Simulation summary

We ran HSE06 on Ta6NiPt3 (Amm2) (+0.75% biaxial strain in the (100) plane) and found that its theoretical band gap is 0.0 eV.
When W2TiSi2C5 (R3m) (+2% uniaxial strain along [0001]) is calculated with PBEsol, the theoretical band gap is 0.0 eV.
When Al₂GaBP₄ (Amm2, #38) is calculated with HSE06, the theoretical band gap is 1.7 eV.
We ran GLLB-SC on Zr2Te3SeCl4 (Cm) (+3% shear strain between [100] and [010]) and found that its theoretical band gap is 1.9 eV.
We ran HSE06 on SnHgS2 (P3m1) (+1% uniaxial strain along [11-20]) (remark: doubtful: two programs disagree under PBEsol) and found that its theoretical band gap is 0.5 eV.
We ran LDA on GaIn₃As₃Sb (Pm, #6) and found that its theoretical band gap is 0.0 eV.
When VRh (Cmmm) (+3% biaxial strain in the (100) plane) is calculated with HSE06, the theoretical band gap is 0.0 eV.
We ran PBEsol on PbO (Imm2) (-0.8% biaxial strain in the (001) plane) and found that its theoretical band gap is 1.0 eV. Measurements on PbO (P4/nmm) find a band gap of 1.94 eV (an indirect gap, at 300 K, by optical absorption, on a single crystal).
We ran r2SCAN on Al₃AsSb₂ (I4̄m2, #119) (-1.5% uniaxial strain along [001]) and found that its theoretical band gap is 1.3 eV.
We ran M06-SX on Cs₄PI (C2/m, #12) (remark: doubtful: the gap is so narrow that the bands may be crossed or inverted) and found that its theoretical band gap is 0.1 eV.
We ran HSE12s on MoGeO₂ (C2/m, #12) (on the lattice of MoSnO2) and found that its theoretical band gap is 0.0 eV.
When rock-salt CaTe (Fm-3m) is calculated with LDA, the theoretical band gap is 1.5 eV. Experimentally, it has an optical gap of 4.1 eV.
When B₃N₂P (Imm2, #44) (+3.6% biaxial strain in the (100) plane, other dimensions held) is calculated with evGW0@r²SCAN, the theoretical band gap is 1.6 eV.
We ran PBEsol on InAg₅ (C2/m, #12) and found that its theoretical band gap is 0.0 eV.
When niobium sesquioxide (Nb₂O₃) (C2/c, #15) is calculated with HSE12s+SOC, the theoretical band gap is 0.0 eV.
We ran r2SCAN on Pb5SSe2Te2 (R3m) and found that its theoretical band gap is 0.8 eV.
We ran HSE06 on NbBaNO₂ (P4mm, #99) and found that its theoretical band gap is 2.9 eV. In experiments on NbBaNO2 (perovskite, Pm-3m), the band gap is 1.7 eV.
We ran HISS+SOC on Hg₈S₆TeSe (Pm, #6) and found that its theoretical band gap is 0.6 eV.
When AlGa₃Sb₄ (P3m1, #156) is calculated with HSE06, the theoretical band gap is 0.8 eV.
We ran rVV10 on TiTe₂S (P2₁/m, #11) and found that its theoretical band gap is 0.0 eV.
When BaHCl₂ (P2/m, #10) is calculated with N12, the theoretical band gap is 5.8 eV.
We ran rVV10 on Te₂Se (P6₃mc, #186) and found that its theoretical band gap is 0.2 eV.
When wurtzite magnesium telluride (P6₃mc, #186) (-3% uniaxial strain along [11-20]) is calculated with DD-PBE0, the theoretical band gap is 3.6 eV. Measurements on unstrained MgTe (β, wurtzite, P63mc) find a band gap of 3.49 eV (direct).
We ran HSE12 on AcSCl (F4̄3m, #216) (-0.5% biaxial strain in the (111) plane) and found that its theoretical band gap is 5.1 eV.